Simulation summary

Compound	Space group	System	Functional	Remark	Result	observed
rhombohedral Al4 As3 Ga1 N2	R3m	under biaxial strain of +1.5% in the (0001) plane	DFT (PBEsol)	without LO-TO splitting	highest zone-center phonon frequency 689 cm-1	-
tetragonal cobaltous sulfide	P4/nmm	-	rVV10	-	net magnetic moment 0.23 μB/atom	-
Heusler MnCo2Ge	-	uniaxial strain ∥ [111]: +0.8%	MACE-MPA-0 (machine-learned potential)	without LO-TO splitting	highest zone-center phonon frequency 232 cm-1	-
tetragonal Ir1 Nb2 Pt5	I4/mmm	-3% [100] uniaxial strain, lateral dimensions fixed	HSE06 hybrid DFT	without LO-TO splitting	highest zone-center phonon frequency 202 cm-1	-
tetragonal Ga3 P2 Sb1	I-4m2	under biaxial strain of +1.6% in the (001) plane	r2SCAN meta-GGA	without LO-TO splitting	highest zone-center phonon frequency 343 cm-1	Ga3 P2 Sb1 (alloy, F-43m): highest zone-centre phonon = 335 cm⁻¹ (film, Raman scattering)
Sn2TiSe4Te2	C2/m	at 6 GPa	HSE06+D3(BJ)	-	volume 22.6 Å³/atom	-
VMo3	Fm-3m	-	DFT-LDA	-	density of states within about 0.2 eV of the Fermi level 0.544 states/eV per atom; mean Fermi velocity 6.622 10⁵ m/s; shear modulus (Hill average) 113.7 GPa; Young's modulus (Hill average) 299.8 GPa; elastic constant C11 487.5 GPa; elastic constant C12 169.0 GPa	-
tetragonal Al1 Ga1 Ge2 Ta8	P422	-	DFT (PBEsol)	-	formation energy -0.30 eV/atom	-
monoclinic Br4 In1 Na1 Tl2	P2/m	-	DFT (PBEsol)	-	elastic Debye temperature 122.5 K	-
hexagonal Br1 Fr6 I1 Se2	P-6m2	-	PET-MAD-S 1.6 (machine-learned potential)	-	volume 59.5 Å³/atom	-
rhombohedral O9 Se4	R-3	-	MACE-MPA-0+D3(BJ) (machine-learned potential)	-	elastic constant C44 13.74 GPa; highest zone-centre vibration of the computed cell 750.8 cm⁻¹; Poisson's ratio (Hill average) 0.245	-
hexagonal C2 Hf1 Si1	P63mc	-	PET-OMAD-S (machine-learned potential)	-	formation energy -0.03 eV/atom	-
monoclinic Se6 Sn2 Ti1	C2/m	-	r²SCAN+rVV10	-	density of states within about 0.2 eV of the Fermi level 0.114 states/eV per atom; shear modulus (Hill average) 18.82 GPa; Young's modulus (Hill average) 47.26 GPa; Poisson's ratio (Hill average) 0.256	-
tetragonal Ni2 Pt1 Ru1 Si2	P4mm	-	rev-vdW-DF2	-	calculated band gap 0.00 eV	-
VTe2	P-6m2	-	r²SCAN+rVV10	-	largest spin moment on one atom 1.263 μB	-
monoclinic Bi3 F4 O4 Sb1	Cm	-	HSE06+D3(BJ)	-	volume 14.4 Å³/atom	-
orthorhombic Au2 K1 Rb1 S1 Se1	Amm2	-	PET-MAD-S 1.6 (machine-learned potential)	-	volume 30.6 Å³/atom	-
PdAu2Zn2	R-3m	-	r²SCAN+D3(BJ)	-	calculated band gap 0.00 eV	-
tetragonal Ga2 Hf1 Zn1	P4/mmm	in the unit cell of TiZnGa2	AM05	-	density of states within about 0.2 eV of the Fermi level 0.229 states/eV per atom; mean Fermi velocity 9.362 10⁵ m/s	-
trigonal Ca1 Mg2 P2	P-3m1	uniaxial strain ∥ [0001]: -1.2%	PBEsol+D3(BJ)	-	energy relative to the unstrained cell 0.860 meV/atom; uniaxial stress, positive in tension -1.110 GPa	-
Pb2Mg2STe2Se	Amm2	-	MS0	-	formation energy -0.73 eV/atom	-
trigonal Ag3 C6 Co1 P6	P-31m	-	PET-OMat-S (machine-learned potential)	doubtful: it relaxed to a cell whose proportions differ from the given one's by over 8%	volume 23.0 Å³/atom	-
orthorhombic Cd1 In1 O4 Sc1	Imma	-	DFT (PBEsol)	-	shear modulus (Hill average) 48.07 GPa; Young's modulus (Hill average) 129.9 GPa; highest zone-centre vibration of the computed cell 600.5 cm⁻¹; energy of mixing from CdIn2O4 and CdSc2O4 in the Fd-3m structure 26.54 meV/atom; Poisson's ratio (Hill average) 0.351; longitudinal speed of sound in a polycrystal 5.932 km/s	-
orthorhombic Fe1 Mn2 Rh3 Zr6	Cmmm	-	r2SCAN meta-GGA	-	formation energy -0.44 eV/atom	-
tetragonal monostrontium ruthenate	I4/mcm	under biaxial strain of +0.5% in the (110) plane	r2SCAN meta-GGA	-	lowest optical phonon at the zone centre (negative if imaginary) -82.81 cm⁻¹	-
tetragonal Cr2 In1	I4/mmm	-	DFT (PBEsol)	-	density of states within about 0.2 eV of the Fermi level 0.902 states/eV per atom; mean Fermi velocity 2.883 10⁵ m/s; shear modulus (Hill average) 89.05 GPa; Young's modulus (Hill average) 228.7 GPa; elastic constant C11 312.4 GPa; elastic constant C12 114.2 GPa	-
orthorhombic Hf1 N2 V3	Amm2	in the unit cell of HfZr3N2	HSE06 hybrid DFT	-	net magnetic moment 0.48 μB/atom	-
WC-type ruthenium monoboride	-	+2% biaxial strain parallel to (10-10), zero out-of-plane strain	SCAN	-	density of states within about 0.2 eV of the Fermi level 0.257 states/eV per atom; mean Fermi velocity 6.979 10⁵ m/s; energy relative to the unstrained cell 21.50 meV/atom; mean in-plane stress, positive in tension 15.45 GPa	-
tetragonal N1 Ru1 Zr1	P4/nmm	-	r²SCAN-L	-	calculated band gap 0.00 eV	-
tetragonal Mo3 Ta2 Ti1	P4/mmm	-	EAM (force field)	-	shear modulus (Hill average) 86.16 GPa; Young's modulus (Hill average) 226.7 GPa; elastic constant C11 298.0 GPa; elastic constant C12 160.1 GPa; elastic constant C13 158.1 GPa; elastic constant C33 295.1 GPa	-
tetragonal Cd3 Te5 Zn2	I-4m2	-	DFT (PBEsol)	-	elastic constant C13 37.45 GPa; elastic constant C33 59.49 GPa; elastic constant C44 23.10 GPa; Poisson's ratio (Hill average) 0.329; longitudinal speed of sound in a polycrystal 3.403 km/s; transverse speed of sound in a polycrystal 1.716 km/s	-
InGaAl2Sb4	P-4m2	at 2 GPa	DFT (PBEsol)	-	lowest optical phonon at the zone centre (negative if imaginary) 34.46 cm⁻¹; mean lattice thermal conductivity at 300 K 12.37 W/(m K); lattice thermal conductivity across the c axis at 300 K 13.51 W/(m K); lattice thermal conductivity along the c axis at 300 K 10.09 W/(m K); mean lattice thermal conductivity at 300 K with a single isotope of each element 12.48 W/(m K)	-